DFT results

| Crystal | Symmetry | System | Method | Remark | Result | measured |
|---|---|---|---|---|---|---|
| monoclinic Mo₂O₁₂Y₅ | No. 12 | - | r²SCAN | - | E_f -3.35 eV per atom | - |
| tetragonal Ge₂KRh₂ | No. 139 | - | r²SCAN | - | shear modulus 34 GPa; E 80 GPa | - |
| ilmenite-type GeMgO₃ | No. 148 | - | r2SCAN+U | - | calculated bandgap energy 4.86 eV | GeMgO3 (Pbca): optical gap 5.68 eV (polycrystal, 295 K, diffuse reflectance) |
| monoclinic Sc₅Se₂ | No. 15 | - | r2SCAN+rVV10 | - | mass per unit volume 4.16 g cm⁻³; formation energy ΔE_cp relative to the most competing phases 77 meV atom⁻¹; E_coh 4.77 eV per atom; density of states at the Fermi level 0.93 per eV per atom | - |
| C15 Ir₂Nd | - | - | PBEsol | 4f moments left out | net magnetization 0.00 Bohr magnetons per atom | saturation moment per atom 0.533 μB (MgCu2 type, 0 K) |
| rhombohedral As₂Te₃ | - | - | r2SCAN+D4 | - | sliding barrier ΔE_slide 2.09 meV/Å² | - |
| hexagonal AlCa₃Na₃P₄ | No. 186 | Mg-for-Al substitution | r2SCAN, against HSE06's band edges | - | donor energy level below the bottom of the conduction band 1.90 eV | - |
| orthorhombic CsGdHgTe₃ | No. 63 | (100) slab, atoms: as cut, against: InP | r2SCAN+rVV10 | a learned potential puts a cut that couldn't be used 0.06 J/m² lower | semilocal IP 4.39 eV; electron affinity (semilocal DFT) 3.05 eV | - |